DFT results

* full-Heusler Ni2ZrSn: r²SCAN+rVV10 cohesive energy 5.34 eV per atom
* hexagonal InGaO3 (P63/mmc): rev-vdW-DF2 volume 11.8 Å³ per atom; vs measured: volume 11.42 Å³/atom (diffraction)
* Hf2SnC MAX phase: r²SCAN+D3 volume 17.1 Å³ per atom
* skutterudite LaRu4P12: SCAN isotropic shear modulus 113 GPa, isotropic Young's modulus 279 GPa, isotropic Poisson's ratio 0.237, elastic constant C11 322 GPa, elastic constant C12 105 GPa, elastic constant C13 105 GPa
* Ba2GdInTe5 (Cmc21), on the r2SCAN+rVV10 structure: TASK theoretical least direct gap 1.50 eV
* Sb2O5 (C2/c): revPBE+D3 lattice constant a 12.772 Å, lattice constant b 4.843 Å, lattice constant c 5.471 Å, cell angle β 103.77 degrees; vs measured: a = 12.65, b = 4.78, c = 5.42 Å (powder, X-ray diffraction, on the paper's own axes)
* calcite-type FeBO3 (R-3c): HSEsol spin moment of Fe 4.07 μB; vs measured: ordered moment 4.7 μB (for Fe, 77 K)
* alpha-Ta2C (P-3m1): r²SCAN, corrected for spin-orbit coupling formation energy -0.71 eV per atom; vs measured: formation enthalpy -47.2 kcal/mol (298 K)